DFT results

With HSE03, we obtain for MgMnCo₂ in P4/mmm, tetragonal (remark: doubtful: it relaxed to a cell whose proportions differ from the given one's by over 8%) a calculated bandgap energy of 0.00 eV. Calculations on La2YCuO6 in P2/m with HSE06 yield a calculated bandgap energy of 2.23 eV. With rev-vdW-DF2, we obtain for V₃PtS₃Se₅ in P3m1, trigonal a calculated bandgap energy of 0.00 eV. In the lab, GaSe (P63mc) shows a band gap of 3.5 eV (film, 1 layer, 77 K, scanning tunnelling spectroscopy). With LDA, we obtain for δ-gallium monoselenide (uniaxially strained by -1% along [11-20]) a calculated bandgap energy of 0.83 eV.